First-principles data

Calculations on C14 TiCr2 [P63/mmc] with revTPSS yield an elastic stiffness c33 of 320 GPa, an elastic stiffness c44 of 62.4 GPa and an elastic stiffness c66 of 96.1 GPa. Calculations on alpha-gadolinium with optB86b-vdW yield an elastic stiffness c33 of 74.3 GPa, an elastic stiffness c44 of 20.2 GPa and an elastic stiffness c66 of 23.6 GPa. In experiments on it, the C33 is 71.91 GPa (hexagonal, single crystal, 298 K) and the C44 is 20.75 GPa (295 K, measured values compiled by Hearmon).